DFT results

crystal & symmetry & system & measured & theory & remark & result \\
\hline
Mg2GeBr6 & - & sheet & - & HSE06@PBE & - & ionisation energy 6.91 eV \\
CdCoF4 & Cmmm & - & - & DFT-HSE06 & - & computed band-gap energy 3.53 eV \\
SnGeSi2O8 & P3 & biaxial ε_∥ = +0.8%, (0001) plane & - & HSE06@PBE & - & computed smallest direct gap 5.399 eV \\
InB6N7 & Fmm2 & - & - & PBE+D3(BJ) & - & electron band mass 0.53 m0 \\
BaPbSn2O6 & Pmm2 & P = 8 GPa & - & HSE06@PBE & - & computed smallest direct gap 3.666 eV \\
θ-aluminum(III) oxide & C2/m & biaxial ε_∥ = -4.5%, (001) plane & - & DFT (LDA) & - & electron band mass 0.45 m0 \\
ordered Hf0.5Zr0.5Si & P2_1/c & +1.5% [001] uniaxial strain & - & DFT-PBEsol & - & average volume per atom 17.1 Å^3/atom \\
anatase (titanium(IV) oxide) & - & P = 9 GPa & TiO2 (anatase, I41/amd) at ambient pressure: a = 3.78, c = 9.52 Å, density = 3.9 g/cm³ & DFT-PBEsol & - & a-axis lattice constant 3.752 Å; unit-cell parameter c 9.220 Å; mass density 4.087 g/cm^3; mean distance to the closest neighbouring atom 1.908 Å; distance from oxygen to the closest atom in its first coordination shell 1.908 Å; longest center-to-vertex distance in the O coordination polyhedron 1.958 Å \\
Mo4S7Se & P3m1 & -1.5% biaxial strain in the (0001) plane, other dimensions held & - & DFT-r2SCAN & - & computed smallest direct gap 1.571 eV \\
CoAl4 & R-3m & - & - & DFT-PBEsol & - & computed band-gap energy 0.00 eV \\
BC8 carbon & - & biaxial ε_∥ = +2.4%, (110) plane & unstrained C (Fd-3m): volume = 5.67 Å³/atom (323 K, diffraction) & Tersoff (force field) & - & average volume per atom 5.7 Å^3/atom \\
Ta3C2Si & P6_3/mmc & -1.5% biaxial strain parallel to (0001), zero out-of-plane strain & - & DFT-r2SCAN & - & mean distance to the closest neighbouring atom 2.259 Å; distance from carbon to the closest atom in its first coordination shell 2.179 Å; longest center-to-vertex distance in the C coordination polyhedron 2.212 Å \\
ZrTaGe2 & Immm & - & - & DFT-r2SCAN & doubtful: it includes the strain energy of another functional's geometry & ΔE_f -0.34 eV per atom \\
ZrTa3Si2 & Pmc2_1 & biaxial ε_∥ = +1.5%, (001) plane & - & DFT-PBEsol & - & computed band-gap energy 0.00 eV \\
HgSc2S4 & I-4 & P = 2 GPa & - & DFT-PBEsol & - & average volume per atom 23.8 Å^3/atom \\
AuZn3 & P-6m2 & - & AuZn3 (Pm-3n): formation enthalpy = -93.8 kJ/mol (298 K) & DFT-PBEsol & - & ΔE_f -0.08 eV per atom \\
TiGe2 & I4/mmm & - & TiGe2 (TiSi2 type, Fddd): density = 6.69 g/cm³ (X-ray) & DFT-r2SCAN & - & mass density 6.652 g/cm^3; mean distance to the closest neighbouring atom 2.755 Å; a-axis lattice constant 3.362 Å; unit-cell parameter c 8.529 Å; minimum Ti–neighbor distance d_min 2.755 Å \\
CuSn3O4 & P4mm & - & - & SevenNet-l3i5 (machine-learned potential) & doubtful: it includes the strain energy of another functional's geometry & ΔE_f -1.07 eV per atom \\
EuGeN2 & P3m1 & - & - & PET-OMat-S (machine-learned potential) & - & average volume per atom 16.3 Å^3/atom \\
Mg2CdZn5Se8 & R3m & -3% biaxial strain parallel to (0001), zero out-of-plane strain & - & DFT-PBE & - & orientationally averaged effective hole mass (harmonic average) 0.439 m0; ΔE vs. the undeformed cell 18.91 meV atom⁻¹; average in-plane normal stress (+ tensile, − compressive) -4.121 GPa \\
CuGe3Te4 & Cmmm & +1.6% uniaxial strain along [001] & - & DFT-PBE & - & a-axis lattice constant 8.197 Å; length of lattice vector b 11.72 Å; unit-cell parameter c 4.217 Å; mass density 6.489 g/cm^3; mean distance to the closest neighbouring atom 2.895 Å; distance from germanium to the closest atom in its first coordination shell 2.933 Å \\
Mg2Cd3Zn3O8 & P3m1 & biaxial ε_∥ = +2.4%, (11-20) plane & - & DFT-PBEsol & - & a-axis lattice constant 3.393 Å; unit-cell parameter c 22.57 Å; mass density 5.380 g/cm^3; mean distance to the closest neighbouring atom 2.018 Å; distance from cadmium to the closest atom in its first coordination shell 2.162 Å; longest center-to-vertex distance in the Cd coordination polyhedron 2.228 Å \\
silver antimony diselenide & P4/mmm & +1.5% [110] uniaxial strain & - & PET-OMat-S (machine-learned potential) & - & ΔE vs. the undeformed cell 1.247 meV atom⁻¹; uniaxial stress (tension positive) 1.094 GPa \\
AuNiSn2 & P-6m2 & biaxial ε_∥ = -1.2%, (0001) plane & - & MACE-MPA-0 (machine-learned potential) & - & ΔE vs. the undeformed cell 2.333 meV atom⁻¹; average in-plane normal stress (+ tensile, − compressive) -1.490 GPa \\
TaSi & Fm-3m & - & - & DFT-r2SCAN & - & mass density 10.25 g/cm^3; mean distance to the closest neighbouring atom 2.568 Å; a-axis lattice constant 5.136 Å; average nearest-neighbor distance at the 6-coordinate Si site 2.568 Å \\
KSbS2 & C2/c & sheared by +2.25% between the [001] and [010] axes & - & DFT-PBE & - & orientationally averaged effective hole mass (harmonic average) 0.986 m0 \\
CsCl-type CoSi & Pm-3m & - & CoSi (FeSi type, P213): formation enthalpy = -24 kcal/mol & DFT-PBEsol & - & ΔE_f -0.53 eV per atom \\
AgTe & Fm-3m & - & - & DFT (LDA) & doubtful: it includes the strain energy of another functional's geometry & total-energy difference E − E_Pnma -48.39 meV atom⁻¹ \\
Ru5Rh & C2/m & biaxial ε_∥ = +2.4%, (001) plane & - & DFT-r2SCAN & - & average volume per atom 14.1 Å^3/atom \\
Cd3HgZnSe5 & Cc & - & - & DFT-PBEsol & - & ΔE_f -0.51 eV per atom \\
AsTe & Fm-3m & +0.8% [111] uniaxial strain & - & WC & doubtful & electronic density of states near the Fermi level (within about 0.2 eV) 0.576 states/eV per atom; mean magnitude of the group velocity on the Fermi surface 14.33 10⁵ m/s \\
ordered In0.5Ga1.5O3 & Cm & P = 3 GPa & - & DFT (LDA) & doubtful & orientationally averaged effective hole mass (harmonic average) 0.828 m0 \\